Computed values

With DFT (r2SCAN), we obtain for MnPd5 in Cmmm (remark: the magnetic order is undecided) a largest site-resolved magnetic moment of 4.18 Bohr magnetons, a volume magnetization μ0M of 0.72 T, a magnitude of the spin polarisation of the Fermi-level density of states of 27 % and a ferromagnetic stabilization energy relative to the lowest competing magnetic order of 3 meV per magnetic atom.
Calculations on ZrTi2Bi in Cmcm with DFT (r2SCAN) yield a largest site-resolved magnetic moment of 1.10 Bohr magnetons, a volume magnetization μ0M of 0.00 T, a magnitude of the spin polarisation of the Fermi-level density of states of 0.00 % and a ferromagnetic stabilization energy relative to the lowest competing magnetic order of -62 meV per magnetic atom.
Calculations on Mn3Pt7 in Cmmm, no. 65 with DFT (r2SCAN) yield a largest site-resolved magnetic moment of 4.09 Bohr magnetons, a volume magnetization μ0M of 0.00 T, a magnitude of the spin polarisation of the Fermi-level density of states of 0.00 % and a ferromagnetic stabilization energy relative to the lowest competing magnetic order of -60 meV per magnetic atom.
Calculations on SnVO4 in Cmmm with r2SCAN+U yield a largest site-resolved magnetic moment of 0.83 Bohr magnetons, a volume magnetization μ0M of 0.18 T and a ferromagnetic stabilization energy relative to the lowest competing magnetic order of 1 meV per magnetic atom.
With DFT (r2SCAN), we obtain for Zr6Mn7 in C2/m, no. 12 (remark: the magnetic order is undecided) a largest site-resolved magnetic moment of 3.38 Bohr magnetons, a volume magnetization μ0M of 0.34 T and a magnitude of the spin polarisation of the Fermi-level density of states of 10 %.
Calculations on CrNbTe5 in P2_1/m, no. 11 with r2SCAN+rVV10 yield a largest site-resolved magnetic moment of 3.09 Bohr magnetons, a volume magnetization μ0M of 0.00 T, a magnitude of the spin polarisation of the Fermi-level density of states of 0.00 % and a ferromagnetic stabilization energy relative to the lowest competing magnetic order of -4 meV per magnetic atom.
Calculations on Zr6NiGa2 in P-62m, no. 189 with r2SCAN+rVV10 (remark: the magnetic order is undecided) yield a largest site-resolved magnetic moment of 0.04 Bohr magnetons, a volume magnetization μ0M of 0.04 T, a magnitude of the spin polarisation of the Fermi-level density of states of 17 % and a ferromagnetic stabilization energy relative to the lowest competing magnetic order of 0.0 meV per magnetic atom.
With DFT (r2SCAN), we obtain for Zr2Co17 in R-3m, no. 166 a largest site-resolved magnetic moment of 1.92 Bohr magnetons, a volume magnetization μ0M of 1.40 T, a magnitude of the spin polarisation of the Fermi-level density of states of 52 % and a ferromagnetic stabilization energy relative to the lowest competing magnetic order of 182 meV per magnetic atom.
Calculations on ScZrCoSi2 in C2/m, no. 12 with DFT (r2SCAN) (remark: the magnetic order is undecided) yield a largest site-resolved magnetic moment of 0.63 Bohr magnetons, a volume magnetization μ0M of 0.07 T, a magnitude of the spin polarisation of the Fermi-level density of states of 27 % and a ferromagnetic stabilization energy relative to the lowest competing magnetic order of 0.0 meV per magnetic atom.
With DFT (r2SCAN), we obtain for Be35WSe36 in P3m1 a largest site-resolved magnetic moment of 2.00 Bohr magnetons and a volume magnetization μ0M of 0.04 T.
Calculations on Mn2Ga5 in P4/mbm, no. 127 with DFT (r2SCAN) (remark: the magnetic order is undecided) yield a largest site-resolved magnetic moment of 2.87 Bohr magnetons, a volume magnetization μ0M of 0.58 T, a magnitude of the spin polarisation of the Fermi-level density of states of 27 % and a ferromagnetic stabilization energy relative to the lowest competing magnetic order of 1 meV per magnetic atom. Experimentally, Mn2Ga5 (P4/mbm) has an ordered moment of 1.777 μB (for Mn, neutron diffraction) and a saturation moment per atom of 0.3871 μB (magnetisation measurement).
With DFT (r2SCAN), we obtain for Ti2S3 (titanium(III) sulfide) in C2/m, no. 12 (remark: the magnetic order is undecided) a largest site-resolved magnetic moment of 0.23 Bohr magnetons, a volume magnetization μ0M of 0.00 T, a magnitude of the spin polarisation of the Fermi-level density of states of 0.00 % and a ferromagnetic stabilization energy relative to the lowest competing magnetic order of -2 meV per magnetic atom.
With DFT (r2SCAN), we obtain for ErMnNi4 in F-43m, no. 216 (remark: 4f moments left out) a largest site-resolved magnetic moment of 4.11 Bohr magnetons, a volume magnetization μ0M of 0.82 T, a magnitude of the spin polarisation of the Fermi-level density of states of 72 % and a ferromagnetic stabilization energy relative to the lowest competing magnetic order of 90 meV per magnetic atom.
Calculations on Na2AgGdBr6 in R-3, no. 148 with r2SCAN+rVV10 (remark: the magnetic order is undecided) yield a largest site-resolved magnetic moment of 6.97 Bohr magnetons, a volume magnetization μ0M of 0.28 T and a ferromagnetic stabilization energy relative to the lowest competing magnetic order of 0.0 meV per magnetic atom.
With DFT (r2SCAN), we obtain for Pr6SiN4 in Cmcm, no. 63 (remark: 4f moments left out; the magnetic order is undecided) a largest site-resolved magnetic moment of 0.12 Bohr magnetons, a volume magnetization μ0M of 0.05 T and a magnitude of the spin polarisation of the Fermi-level density of states of 19 %.
Calculations on BaMn2Ge2 in I4/mmm, no. 139 with DFT (r2SCAN) yield a largest site-resolved magnetic moment of 3.93 Bohr magnetons, a volume magnetization μ0M of 0.00 T, a magnitude of the spin polarisation of the Fermi-level density of states of 0.00 % and a ferromagnetic stabilization energy relative to the lowest competing magnetic order of -92 meV per magnetic atom. Experimentally, it has an ordered moment of 3.66 μB (for Mn, 2 K, neutron powder diffraction).